Simulation summary

When HgSnSe3 in P3m1 is calculated with LDA, the N(E) within ~0.2 eV of E_F is 0.562 states/eV per atom.
We ran PBEsol on Mn2SeTe in P-6m2 and found that its formation enthalpy is -0.2 eV per atom.
We ran PBEsol+D3 on tetragonal ClHgI in P-4m2, No. 115 and found that its effective mass of electrons is 0.21 m_e.
We ran PBE on tetragonal BaGaLaO4 in I4mm, No. 107 (uniaxially strained by -3% along [001]) (remark: doubtful) and found that its d_max from O to its first coordination shell is 2.401 Å.
When InAg7O4 in P2/m is calculated with PBE, the formation enthalpy is -0.2 eV per atom.
We ran RPBE on orthorhombic CuNi in Pmmn, No. 59 (remark: doubtful) and found that its cell volume per atom is 12 Å³/atom.
We ran PBE+D3(BJ) on trigonal MoSe3TeW in P3m1, No. 156 (uniaxially strained by -1.5% along [1-100]) and found that its cell volume per atom is 21 Å³/atom.
We ran vdW-DF2 on MoSeTe in R3m (+4.5% shear strain between [1-100] and [11-20]) and found that its lowest Γ-point phonon frequency excluding acoustic modes (imaginary reported as negative) is 117.9 cm⁻¹.
In experiments on NiSbSc (F-43m), the band gap is 0.38 eV (Arrhenius fit of resistivity). We ran GW (G₀W₀@PBEsol) on half-Heusler NiSbSc and found that its calculated band gap E_g is 0.6 eV.
We ran MACE-MPA-0 (machine-learned potential) on tetragonal O6PbSrTi2 in I-42m, No. 121 (P = 12 GPa) and found that its cell volume per atom is 12 Å³/atom.
When tetragonal NbO8Sc2Ta in I-4, No. 82 is calculated with PBEsol, the effective mass of electrons is 2.43 m_e.
When trigonal AlO3Sc in P3m1, No. 156 (P = 10 GPa) is calculated with B3PW91, the calculated minimum vertical band gap is 6.110 eV.